Calculated properties

crystal	symmetry	system	functional	result	lab value
orthorhombic lithium magnesium phosphide (Li₄MgP₂)	Pmm2	-	r²SCAN	net spin moment 0.0 Bohr magnetons per atom	-
tetragonal LaCuOSe	P4/nmm	-	r²SCAN	E_f -2.2 eV per atom	-
monoclinic KAsS₂	Cc	-	at 0 K, r²SCAN+rVV10	maximum rij^S 7.37 pm/V; highest clamped EO figure of merit n³r 56.3 pm/V; clamped n³r/ε in the optimal direction (ε parallel to the applied field) 6.90 pm/V	-
orthorhombic perovskite KNbO₃	-	-	r²SCAN	E_f -2.8 eV per atom	formation enthalpy -1336 kJ/mol (orthorhombic perovskite, powder, 298 K, oxide melt solution calorimetry with thermochemical cycle)
monoclinic sodium bismuth oxide (NaBiO₂)	C2/c	-	HSE06	calculated min. direct gap 1.88 eV	-
trigonal NbTeSe	P3m1	-	vdW-DF3-opt2	E_f -0.6 eV per atom	-
rhombohedral Tl₂Ba₂Si₂O₇	R3̄m	-	HSE06	calculated band gap 3.2 eV	-
rhombohedral lithium scandium sulfide (LiScS₂)	R3̄m	-	r²SCAN	calculated band gap 1.9 eV	-
tetragonal strontium bismuth oxide (Sr₄Bi₂O)	I4/mmm	-	r²SCAN+rVV10	conduction-band effective mass 0.26 m_0	-
rhombohedral zinc scandium gallium oxide (ZnScGaO₄)	R3m	temperature: 300, carriers: electrons, doping: 19	r²SCAN's bands with HSE06's correction to the gap (without spin-orbit coupling)	calculated Eg of the input bands 4.20 eV	-
tetragonal barium strontium titanium oxide (BaSrTiO₄)	I4mm	-	r²SCAN	net spin moment 0.0 Bohr magnetons per atom	-
orthorhombic LiBF₄	Cmcm	-	r²SCAN	calculated min. direct gap 9.82 eV	-